With HSE06, we obtain for SnGe2STe2 [P3m1] a calculated bandgap of 0.80 eV.

Calculations on Cs5AgBr4 [I4/mmm] with DSH yield a calculated bandgap of 2.76 eV.

Calculations on Sn3Si2Ge [Cm] with r2SCAN yield a calculated bandgap of 0.45 eV.

With PBEsol, we obtain for Cd2Sn2SSe2Te [Pmm2] (on the lattice of Sn2Pb2SSe2Te) a calculated bandgap of 0.00 eV.

With LDA, we obtain for Ga3AlN3As [Cm] a calculated bandgap of 0.00 eV.

Calculations on palladium diselenide [P21/c] (at 3 GPa) with HSE06 yield a calculated bandgap of 0.00 eV. In experiments on PdSe2 (layered pentagonal, Pbca) at ambient pressure, the band gap is 0.49 eV (300 K, photoconductor spectral response).

With PBEsol, we obtain for Ag3TlBi2O6 [C2/m] a calculated bandgap of 1.24 eV.

With r2SCAN, we obtain for PtNiSi [P42/mmc] a calculated bandgap of 0.00 eV. Experiment gives PtNiSi (P-62m) a band gap of 0 eV (metallic, no gap).

Calculations on Nb5Pt [C2/m] with LDA yield a calculated bandgap of 0.00 eV.

With HSE06, we obtain for L12 Mn3Ge (+2% biaxial strain in the (001) plane, other dimensions held) a calculated bandgap of 0.00 eV. In the lab, unstrained Mn3Ge (phase not stated) shows a band gap of 0 eV (a metal, no gap).

With PBEsol0, we obtain for HfAuGa [F-43m] a calculated bandgap of 1.49 eV.

Calculations on CaYPd6Au4 [Immm] with r²SCAN+SOC yield a calculated bandgap of 0.00 eV.